r2SCAN meta-GGA run on tetragonal Sr5Tl3 (space group No. 140) finished: shear elastic modulus = 11.3 GPa, Young's modulus (Y) = 29.1 GPa, Poisson ratio (ν) = 0.29, calculated density = 5.55 g/cm^3, inverse volume compressibility = 22.4 GPa, universal anisotropy index (5G_V/G_R + K_V/K_R − 6) = 1.2
r2SCAN+U+rVV10 run on rhombohedral BaMoCl6 (space group No. 148) finished: m_e* in the ab plane = 1.6 m_e, conduction-band effective mass along c = 1.3 m_e
r2SCAN meta-GGA run on rhombohedral Sc3Pd4Ag (space group No. 166) finished: average QTAIM atomic volume of Sc = 10.5 Å3, average QTAIM atomic volume of Pd = 22.0 Å3, average QTAIM atomic volume of Ag = 18.4 Å3
r2SCAN+U+rVV10 run on monoclinic TlCaTiCl6 (space group No. 15) finished: Ti spin moment magnitude (with SOC) = 0.84 μB, spin contribution to the total magnetic moment with SOC = 1.00 μB per formula unit
r2SCAN meta-GGA run on tetragonal VNiRhGa (space group No. 119) finished: unscreened intraband plasma energy = 3.11 eV, lowest unscreened intraband plasma energy over electric-field directions = 2.57 eV, ħω of the lowest plasmon = 15.26 eV, absorptance averaged over the solar spectrum in the opaque limit = 43 %, fraction of daylight transmitted by a 10-nm-thick film = 14 %, spectral extent of optical hyperbolicity = 0.00 eV
r2SCAN+rVV10 run on hexagonal ordered CaAs0.5P0.5 (space group No. 187) finished: in-plane (ab) hole effective mass = 0.64 m_e, effective hole mass along the crystallographic c axis = 0.43 m_e
r2SCAN meta-GGA run on tetragonal LaMg4Pt2 (space group No. 136) finished: mean Bader charge on lanthanum atoms = 1.54 e, mean Bader charge on magnesium atoms = 1.43 e, mean Bader charge on platinum atoms = -3.64 e
r2SCAN meta-GGA run on Sr2AgAu (space group P21/m) finished: absorptive part of the interband relative permittivity at 0.5 eV = 22, absorptive part of the interband relative permittivity at 0.75 eV = 39, absorptive part of the interband relative permittivity at 1 eV = 27, absorptive part of the interband relative permittivity at 1.25 eV = 16, absorptive part of the interband relative permittivity at 1.5 eV = 12, absorptive part of the interband relative permittivity at 2 eV = 9.5
r2SCAN meta-GGA run on monoclinic Ba7Sc7F34 (space group No. 12) finished: fully spin-polarised energy range at the top of the valence band = 7.28 eV, opposite-spin conduction band edge above the CBM = 0.10 eV
r2SCAN meta-GGA run on monoclinic La3Pt4Ga2 (space group No. 12) finished: absorptive part of the interband relative permittivity at 3 eV = 14, absorptive part of the interband relative permittivity at 5 eV = 8.1
r2SCAN+rVV10 run on TlBaPS4 (space group P21/m) finished: Tl 6s orbital occupancy per atom = 1.9, DOS-weighted average of E − E_VBM over occupied Tl 6s states = -3.66 eV, Tl 6p orbital occupancy per atom = 0.9, Ba 5p orbital occupancy per atom = 6.0, DOS-weighted average of E − E_VBM over occupied Ba 5p states = -11.83 eV, P 3p orbital occupancy per atom = 2.8
r2SCAN meta-GGA run on monoclinic Ag2BiPuSe4 (space group No. 10) finished: principal EFG component V_zz at the Bi site = -4.97 ×10²¹ V/m², asymmetry parameter of the electric field gradient at Bi = 0.86, absolute value of the nuclear quadrupole coupling constant of bismuth = 50.7 MHz, position of the highest-frequency peak in the bismuth NQR spectrum = 7.92 MHz
r2SCAN+rVV10 run on orthorhombic K2LiLuAs2 (space group No. 72) finished: average QTAIM atomic volume of K = 24.1 Å3, average QTAIM atomic volume of Li = 4.2 Å3, average QTAIM atomic volume of Lu = 17.3 Å3, average QTAIM atomic volume of As = 49.7 Å3
r2SCAN meta-GGA run on hexagonal La2Mg6Sn3 (space group No. 189) finished: shear elastic modulus = 34.3 GPa, Young's modulus (Y) = 83.5 GPa, Poisson ratio (ν) = 0.22, calculated density = 4.45 g/cm^3, inverse volume compressibility = 49.3 GPa, universal anisotropy index (5G_V/G_R + K_V/K_R − 6) = 0.05
r2SCAN meta-GGA run on tetragonal KNaNbOF5 (space group No. 129) finished: average volume per atom = 17 Å^3/atom; vs measured: KNaNbOF5 (Pna21): volume 15.75 Å³/atom (153 K, diffraction)
r2SCAN meta-GGA run on tetragonal Rh2PdZn4 (space group No. 139) finished: orbital-resolved DOS at E_F for Rh 4d (eV⁻¹ per Rh atom) = 0.23, orbital-resolved DOS at E_F for Pd 4d (eV⁻¹ per Pd atom) = 0.040, orbital-resolved DOS at E_F for Zn 3d (eV⁻¹ per Zn atom) = 0.007